{"formula": "La3RuZn2", "sg": "P4/mmm", "xc": "TPSS", "V/N [Å³/atom]": 24.5}
{"formula": "VCr2Co6Al3", "sg": "Immm", "xc": "GGA-PBEsol", "magnetic moment [μ_B/atom]": 0.67}
{"formula": "Mg2ZrN2", "sg": "P-3m1", "xc": "GGA-PBEsol", "formation energy [eV per atom]": -1.14}
{"formula": "Mg2Hg2SSeTe2", "sg": "Cmm2", "xc": "sX-LDA", "computed energy gap [eV]": 0.90}
{"formula": "TaRuIrCo", "sg": "Pmmm", "xc": "GGA-PBEsol", "formation energy [eV per atom]": -0.39}
{"formula": "SnGeSi4", "sg": "P3m1", "xc": "LAK", "hole effective mass m_h* harmonically averaged over directions [m₀]": 0.190}
{"formula": "CaMgAsO4F", "sg": "C2/c", "case": "at 12 GPa", "observed": "CaMgAsO4F (C2/c) at ambient pressure: volume 12.11 Å³/atom (diffraction)", "xc": "GGA-PBEsol", "V/N [Å³/atom]": 10.9}
{"formula": "IrPdCuGa", "sg": "F-43m", "case": "external pressure of 5 GPa", "xc": "PET-OMat-S (machine-learned potential)", "V/N [Å³/atom]": 13.5}
{"formula": "zirconium molybdate", "sg": "C2/c", "xc": "DFT-LDA", "computed energy gap [eV]": 2.89}
{"formula": "PbSiO4", "sg": "P-421m", "xc": "HLE17", "computed energy gap [eV]": 0.28}
{"formula": "Pb3Sn3S2Se4", "sg": "P-3m1", "xc": "HSE", "computed smallest direct gap [eV]": 0.200}
{"formula": "Sc2FeRuIn2", "sg": "Amm2", "case": "+2.4% uniaxial strain along [100]", "xc": "HSE", "remark": "doubtful: the k-points may have missed a band edge, or a crossing of bands", "computed energy gap [eV]": 0.74}
{"formula": "GaAl4AsSb4", "sg": "R3m", "case": "biaxial ε_∥ = +3%, (0001) plane", "xc": "PET-MAD-S 1.6 (machine-learned potential)", "V/N [Å³/atom]": 29.5}
{"formula": "ZnBeSi2As4", "sg": "I-4", "xc": "PET-MAD-S 1.6 (machine-learned potential)", "V/N [Å³/atom]": 20.2}
{"formula": "CdHgZn2S4", "sg": "P-42m", "xc": "r2SCANh", "computed energy gap [eV]": 1.95}
{"formula": "cesium platinide", "sg": "Fm-3m", "xc": "HSE", "V/N [Å³/atom]": 46.6}